Computed values

compound; symmetry; experiment; functional; volume [Å³/atom]
BiSI; #12; BiSI (Pnma): volume 29.62 Å³/atom (diffraction); rVV10; 32.1
In2Pt; #225; volume 21.48 Å³/atom (diffraction); DFT-PBEsol; 21.5